Simulation summary

[r²SCAN+D3(BJ)-ATM] Lu4N2O3 [C2/m]: directionally averaged hole effective mass (harmonic mean) = 2.296 m₀
[PBEsol] BaCaZn2Si2 [P-3m1] (remark: without LO-TO splitting): highest-frequency Γ mode without LO–TO splitting = 296 cm^-1
[r2SCAN] Zn2GeSiAs4 [I-42m]: unit-cell parameter a = 5.564 Å, unit cell dimension c = 11.35 Å, ρ = 5.019 g cm⁻³, average distance from each atom to its closest neighbor = 2.407 Å
[r2SCAN] ScGe [Cmcm]: unit-cell parameter a = 4.008 Å, cell parameter along the b axis = 10.09 Å, unit cell dimension c = 3.770 Å, ρ = 5.124 g cm⁻³, average distance from each atom to its closest neighbor = 2.687 Å, smallest first-neighbour distance of germanium = 2.613 Å; vs measured: a = 4.007, b = 10.06, c = 3.762 Å (powder, diffraction, on the paper's own axes)
[r2SCAN] RuCu3 [Cmmm]: intrinsic resistivity at 300 K = 6 uOhm cm
[PBEsol] TiNbNi2Zn2 [P-3m1], at p = 5 GPa (remark: without LO-TO splitting): highest-frequency Γ mode without LO–TO splitting = 332 cm^-1
[PBEsol] KNbO3 [R-3] (remark: without LO-TO splitting): highest-frequency Γ mode without LO–TO splitting = 772 cm^-1; vs measured: KNbO3 (orthorhombic perovskite, Amm2): highest zone-centre phonon 600 cm⁻¹ (ceramic, 300 K, Raman)
[HSE06] Cs2SrCd2S4 [C2/m], at the lattice parameters of Cs2SrZn2S4: calculated direct gap Eg,dir = 3.057 eV
[WC] Sc2TeSe [P-6m2]: near-Fermi-level density of states (DOS, window half-width ≈ 0.2 eV) = 0.725 states/eV per atom, mean Fermi speed = 2.847 10⁵ m/s
[HSE06] Fr2MoOBr5 [I4mm]: calculated bandgap energy = 2.5 eV
[OFR2] Mn2CoGa [F-43m] (remark: doubtful: the run may have ended in a false, metastable or unconverged electronic or spin state): formation energy from the elements = -0.1 eV atom⁻¹
[HSE06] MgZn4Se2Te3 [I-4m2], -1.2% uniaxial strain along [001]: unit-cell parameter a = 4.288 Å, unit cell dimension c = 29.57 Å, ρ = 5.048 g cm⁻³, average distance from each atom to its closest neighbor = 2.587 Å, smallest first-neighbour distance of magnesium = 2.580 Å, longest center-to-vertex distance in the Mg coordination polyhedron = 2.580 Å
[PET-OMat-S (machine-learned potential)] IrRh5Ni3 [P31m], at the lattice parameters of Co5IrNi3: lowest zone-centre optic mode frequency (negative when imaginary) = 128.5 cm^-1
[r2SCAN] Ba2Sr2Mg4Si3Ge [I4mm]: near-Fermi-level density of states (DOS, window half-width ≈ 0.4 eV) = 0.096 states/eV per atom, maximum phonon frequency at Γ (simulation cell) = 292.9 cm^-1, formation energy referenced to the P4mm phases of BaSrMg2Si2 and BaSrMg2Ge2 = -0.398 meV atom⁻¹
[r2SCAN] Cu2SnTe3 [Imm2], at p = 6 GPa: near-Fermi-level density of states (DOS, window half-width ≈ 0.2 eV) = 0.062 states/eV per atom
[PBEsol] YScS4 [P-1]: mean atomic volume = 21 Å3/atom
[r2SCAN] CsInMo2O8 [P-3m1]: lowest zone-centre optic mode frequency (negative when imaginary) = -37.51 cm^-1
[LDA] La2YAlN [P4/mmm]: formation energy from the elements = -0.9 eV atom⁻¹
[r2SCAN] Be2Sn2P3As [C2], -2.4% equibiaxial strain in (001) (remark: doubtful): static dielectric constant κ = 12
[HSE06] Sc4HfTiIr6 [C2/m], +1% equibiaxial strain in (100): near-Fermi-level density of states (DOS, window half-width ≈ 0.4 eV) = 0.254 states/eV per atom, energy relative to the unstrained structure = 3.644 meV atom⁻¹, average in-plane stress (σxx + σyy)/2 (tensile > 0) = 3.567 GPa
[r2SCAN] SnHg2ZnTe4 [P-4m2] (remark: without LO-TO splitting): highest-frequency Γ mode without LO–TO splitting = 168 cm^-1
[r2SCAN] VNbP2 [Pmc21], at the lattice parameters of VWP2: intrinsic resistivity at 300 K = 56 uOhm cm
[r2SCAN] Au3VTe4 [P-43m] (remark: without LO-TO splitting): highest-frequency Γ mode without LO–TO splitting = 248 cm^-1
[AM05] Ag5Zn [Pmmm]: near-Fermi-level density of states (DOS, window half-width ≈ 0.2 eV) = 0.246 states/eV per atom